Computed values

Compound	Space group	System	Method	Remark	Result	observed
RbTlSe	R3m	on the lattice of RbTlS	PBE0	-	calculated smallest direct gap 2.642 eV	-
CaV2O5	Pmmn	-	B3PW91	-	calculated smallest direct gap 3.321 eV; largest spin moment on one atom 0.985 μB	-
Ca3P2O8	C2/m	-	HISS+SOC	-	calculated smallest direct gap 8.537 eV	-
Hf2TiS3Se3	R3	-	DFT (LDA)	doubtful: the gap is so narrow that the bands may be crossed or inverted	calculated smallest direct gap 0.642 eV	-
LiPbP	P4/nmm	-	HSE12	-	calculated smallest direct gap 0.819 eV	-
WO3	Pbcn	+0.5% uniaxial strain along [100]	DFT-HSE06	-	calculated smallest direct gap 2.794 eV; energy relative to the unstrained cell -0.052 meV/atom; uniaxial stress, positive in tension 0.156 GPa	unstrained WO3 (P21/c): smallest direct gap = 3.5 eV (direct optical gap, photoelectrochemical)
CaTi2O4-type MgAl2O4	-	-	DFT-HSE06	-	calculated smallest direct gap 7.106 eV	-
Ga2AlBP4	P-42m	-	B3PW91	-	calculated smallest direct gap 2.337 eV	-
rhombohedral BaTiO3	R3m	+1.6% biaxial strain in the (0001) plane	LMBJ	-	calculated smallest direct gap 3.836 eV	unstrained BaTiO3 (tetragonal, P4mm): smallest direct gap = 3.05 eV (single crystal, 298 K, from k^2 extrapolation, optical absorption edge)
Pb3O4	P21/c	-	rVV10	-	calculated smallest direct gap 1.950 eV	-
wurtzite ZnTe	-	+2.4% biaxial strain in the (10-10) plane, other dimensions held	DFT-HSE06	-	calculated smallest direct gap 1.942 eV	ZnTe (P63mc): band gap = 2.3 eV (nanostructure, micro-photoluminescence of single nanowires at room temperature)
LaCuO2	P63/mmc	-	WC	-	calculated smallest direct gap 2.440 eV	-
Cu6SnWSe4S4	Imm2	-	r2SCAN50	-	calculated smallest direct gap 4.281 eV	-
BiSc3Te6	R3m	-	DFT-HSE06	-	calculated smallest direct gap 1.435 eV	-
BaTiF6	Cmme	-	DFT-r2SCAN	-	calculated smallest direct gap 4.555 eV	-
GaAl5SbAs5	P3m1	-4.5% biaxial strain in the (0001) plane, other dimensions held	DFT-HSE06	-	calculated smallest direct gap 1.204 eV; energy relative to the unstrained cell 58.73 meV/atom; mean in-plane stress, positive in tension -9.582 GPa	-
K3In2Cl5	I4/mmm	on the lattice of K3In2Br5	DFT (LDA)	-	calculated smallest direct gap 2.278 eV	-
ordered BaS0.2Se0.8	Immm	-	optPBE-vdW	-	calculated smallest direct gap 2.148 eV	-
hexagonal CrSi2	-	-	r2SCANh	-	calculated smallest direct gap 1.434 eV	smallest direct gap = 0.67 eV (optical absorption)
cubic double perovskite Sr2AlNbO6	-	+4.5% uniaxial strain along [111]	DFT-HSE06	-	calculated smallest direct gap 4.306 eV	-
RbLiGeF6	P312	+1.2% shear strain between [0001] and [1-100]	DD-RSH-CAM	-	calculated smallest direct gap 14.04 eV	-
Li2ScTlS2Se2	P1	-2.25% uniaxial strain along [010]	DFT-PBEsol	-	calculated smallest direct gap 1.838 eV	-
CsP3	I4/mcm	-	DFT-PBEsol	-	calculated smallest direct gap 0.985 eV	-
Ga2AlP2As	P3m1	+3.6% biaxial strain in the (0001) plane, other dimensions held	DFT-r2SCAN	-	calculated smallest direct gap 1.257 eV	-
Mg2Si2PSbAs2	C2	+3% biaxial strain in the (001) plane, other dimensions held	PBEsol+D3(BJ)	-	calculated smallest direct gap 0.843 eV	-
Li3YAs2	P-3m1	-	DFT-HSE06	-	calculated smallest direct gap 1.780 eV; hole mass (harmonic mean over directions) 0.270 m_e; shear modulus (Hill average) 49.62 GPa; Young's modulus (Hill average) 116.2 GPa; elastic constant C11 133.5 GPa; elastic constant C12 25.68 GPa	-
AgZrPO5	C2/c	-	DFT-HSE06	-	calculated smallest direct gap 4.696 eV	-
WSSe	R3m	+1% biaxial strain in the (0001) plane	B3LYP	-	calculated smallest direct gap 2.532 eV	WSSe (alloy, P63/mmc): optical gap = 1.77 eV (1 layer, micro-photoluminescence peak)
Rb2TeCl4I2	I4/m	-	DD-r2SCANH	-	calculated smallest direct gap 3.741 eV	-
cubic RuTe2	-	at 3 GPa	DFT-r2SCAN	-	calculated smallest direct gap 0.473 eV	-
InGa6P4Sb3	Cm	-	DFT-HSE06	-	calculated smallest direct gap 0.764 eV	-
full-Heusler Ba2AuSb	-	+1.5% biaxial strain in the (001) plane	DFT-PBEsol	-	calculated smallest direct gap 0.856 eV	-